First-principles data

TaNbC in #11 / DFT (r2SCAN) / shear modulus G: 130 GPa / Young modulus: 334 GPa
Fe3AlSi5 in #35, (131) surface plane / DFT (r2SCAN) / ΔE_ads of undissociated NH3 at the r²SCAN level: -0.86 eV
Ca3Cu12SnO16 in C2/m / hybrid DFT (HSE06) / volume: 10.9 Å³/atom
CaBi2O6 in #162 / hybrid DFT (HSE06) / calculated band-gap energy: 2.82 eV
Ba4TiBi4 in P-421c, (110) surface / r²SCAN+rVV10 / E_surf: 0.47 J/m^2
LiAlTiO4 in #91 / DFT (r2SCAN) / volume: 9.6 Å³/atom
LaNiRu in #74 / DFT (r2SCAN) / volume: 17.6 Å³/atom
Zn3TeO6 in #148 / r²SCAN+rVV10 / ΔEf: -1.51 eV per atom
Ag3BiS3 in #161, (11-20) surface plane / DFT (r2SCAN) / E_surf: 0.35 J/m^2
Mn15O16 in #65 / r²SCAN+U / volume: 11.1 Å³/atom
TlI-type SnS / optB86b-vdW / volume: 24.0 Å³/atom [experimental value: SnS (Pnma): volume = 24.19 Å³/atom (diffraction)]
Mg3ScN3 in P63/mmc, neutral N vacancy / DFT (r2SCAN) / change in total cell magnetization due to one vacancy: 1 Bohr magnetons
Bi6Mo2O15 in #1 / r²SCAN+rVV10 / E_hull (compound itself excluded from the hull): 66 meV atom⁻¹
Y4Sc2O9 in #12, (20-1) surface plane / G0W0 from r²SCAN, with the vacuum from r²SCAN / ionisation energy of the most stable surface (G₀W₀): 7.89 eV / G0W0 electron affinity of the most stable surface: 1.77 eV
double perovskite Y2CoMnO6 / hybrid DFT (HSE06) / ΔEf: -2.66 eV per atom
LiIrIn2 in #225 / r²SCAN+rVV10 / volume: 16.8 Å³/atom [experimental value: volume = 16.88 Å³/atom (diffraction)]